Simulation summary

compound	space group	case	functional	remark	result	experiment
Sr2GaSiP	P21/m	-	DFT (r2SCAN)	-	atomic volume 28.2 Å^3/atom	-
SrNb<sub>2</sub>O<sub>6</sub>	No. 162	(0001)-plane biaxial strain: -2.4%	DFT (PBEsol)	-	m<sub>e</sub>* 1.29 m0	-
CO<sub>2</sub>	No. 225	-	DFT (LDA)	-	formation enthalpy 1.97 eV/atom	-
C5Cl3MnO5Sn	P21/c	+1% biaxial strain in the (001) plane	rVV10	-	m<sub>e</sub>* 1.82 m0	-
Hf<sub>3</sub>Mn<sub>2</sub>Ag	No. 123	at p = 10 GPa	DFT (r2SCAN)	-	N(E) within ~0.2 eV of E<sub>F</sub> 0.589 states/eV per atom	-
VZnGa	No. 194	-	OFR2	-	N(E) within ~0.2 eV of E<sub>F</sub> 0.624 states/eV per atom; near-E<sub>F</sub> spin polarization 31.15 %; maximum local spin moment 1.170 Bohr magnetons	-
NbV<sub>4</sub>Ni	No. 216	-	PET-OMat-S (machine-learned potential)	-	arithmetic mean of the Voigt and Reuss shear moduli 37.09 GPa; Hill-averaged Young's modulus 103.4 GPa; C<sub>11</sub> 198.8 GPa; C<sub>12</sub> 144.8 GPa; C<sub>44</sub> 45.91 GPa; Poisson's ratio (Voigt–Reuss–Hill average) 0.394	-
In2SnF4	I4/mmm	-	DFT (LDA)	-	incompressibility 40 GPa	-
Sr<sub>2</sub>TiPbO<sub>6</sub>	No. 146	constrained to the Sr<sub>2</sub>ZrPbO<sub>6</sub> lattice	CAM-B3LYP	-	theoretical electronic band gap 5.81 eV	-
MnRh<sub>2</sub>Pb<sub>4</sub>	No. 123	-	DFT (r2SCAN)	not the ground state	incompressibility 85 GPa	-
wurtzite MgTe	-	uniaxially strained by -4.5% along [11-20]	AM05	-	theoretical minimum vertical band gap 2.309 eV	unstrained MgTe (β, wurtzite, P63mc): band gap 3.49 eV (direct)
Li8SnSiO8	Amm2	-	hybrid DFT (HSE06)	-	mass density 3.139 g/cc; nearest-neighbor distance averaged over all atoms 1.844 Å; lattice parameter along the a axis 6.112 Å; length of lattice vector b 7.838 Å; unit cell dimension c 7.296 Å; mean Si-site bond distance (CN = 4) 1.652 Å	-
Mg<sub>3</sub>P<sub>2</sub>O<sub>8</sub>	No. 64	-	DFT (r2SCAN)	-	atomic volume 9.8 Å^3/atom	Mg3P2O8 (P21/c): volume 10.99 Å³/atom (diffraction)
W<sub>2</sub>VTaS<sub>8</sub>	No. 44	-	DFT (PBEsol)	-	N(E) within ~0.4 eV of E<sub>F</sub> 0.327 states/eV per atom; near-E<sub>F</sub> spin polarization -7.94 %; maximum local spin moment 0.854 Bohr magnetons	-
CaMn2C2	Fddd	spins ferromagnetic	v2-sregTM	-	theoretical electronic band gap 0.00 eV	-
O1-NiO<sub>2</sub>	No. 164	uniaxially strained by -3% along [0001]	mTASK	-	theoretical minimum vertical band gap 1.926 eV	-
MgCuAgZn<sub>6</sub>	No. 8	(010)-plane biaxial strain: +1.5%	hybrid DFT (HSE06)	-	N(E) within ~0.2 eV of E<sub>F</sub> 0.222 states/eV per atom	-
Co<sub>4</sub>Ga	No. 87	(001)-plane biaxial strain: -1.2%	hybrid DFT (HSE06)	-	magnetic moment 1.32 μ_B/atom	-
Sr2LaTaO6	C2/m	-1% biaxial strain in the (001) plane	DFT (r2SCAN)	-	atomic volume 15.1 Å^3/atom	-
MgTiIrAl	No. 216	-	DFT (PBEsol)	-	theoretical electronic band gap 0.90 eV	-
Hf<sub>4</sub>N<sub>3</sub>	No. 166	-	r2SCAN-L	-	N(E) within ~0.2 eV of E<sub>F</sub> 0.330 states/eV per atom	-
Ta<sub>2</sub>Pt<sub>3</sub>	No. 63	-	PET-MAD-S 1.6 (machine-learned potential)	-	incompressibility 193 GPa	-
VMn<sub>2</sub>Si	No. 123	+3% biaxial strain parallel to (001), zero out-of-plane strain	DFT (PBEsol)	-	magnetic moment 0.23 μ_B/atom	-
Pd<sub>2</sub>AlGe	No. 14	constrained to the Pd<sub>2</sub>AlSn lattice	DFT (r2SCAN)	-	nearest-neighbor distance averaged over all atoms 2.558 Å; mean Ge-site bond distance (CN = 8) 2.728 Å	-
Hf<sub>3</sub>Zr<sub>3</sub>FeBi<sub>2</sub>	No. 189	-	DFT (r2SCAN)	-	atomic volume 21.7 Å^3/atom	-
θ-Al<sub>2</sub>O<sub>3</sub>	No. 12	+1.12% [100]/[010] shear strain	DFT (PBEsol)	-	directionally averaged hole effective mass (harmonic mean) 4.165 m0; total energy per atom referenced to zero strain 0.442 meV atom⁻¹; shear component of the stress tensor 1.347 GPa	-
Ca2GeO4	Ama2	-	DFT (r2SCAN)	-	formation enthalpy -2.74 eV/atom	-
HfZrS3	C2/m	+1.6% uniaxial strain along [100]	DFT (r2SCAN)	-	lattice parameter along the a axis 6.357 Å; length of lattice vector b 10.78 Å; unit cell dimension c 6.285 Å; mass density 5.996 g/cc; nearest-neighbor distance averaged over all atoms 2.526 Å; shortest center-to-vertex distance in the Zr coordination polyhedron 2.564 Å	-
YTi<sub>2</sub>BiO<sub>6</sub>	No. 107	-	PET-OMat-S (machine-learned potential)	-	arithmetic mean of the Voigt and Reuss shear moduli 12.78 GPa; Hill-averaged Young's modulus 36.57 GPa; C<sub>11</sub> 127.9 GPa; C<sub>12</sub> 60.81 GPa; C<sub>13</sub> 80.05 GPa; C<sub>33</sub> 99.74 GPa	-
InGa<sub>4</sub>AlP<sub>6</sub>	No. 25	uniaxially strained by +3% along [001]	DFT (r2SCAN)	-	atomic volume 21.4 Å^3/atom	-
ordered Hg<sub>0.25</sub>Zn<sub>0.75</sub>S<sub>0.75</sub>Te<sub>0.25</sub>	No. 160	(0001)-plane biaxial strain: -1.6%	DFT (LDA)	-	theoretical electronic band gap 0.00 eV	-
CoNiAs	No. 129	-	MACE-MPA-0 (machine-learned potential)	-	frequency of the lowest Γ-point optical mode (negative values denote imaginary frequencies) 63.37 1/cm	-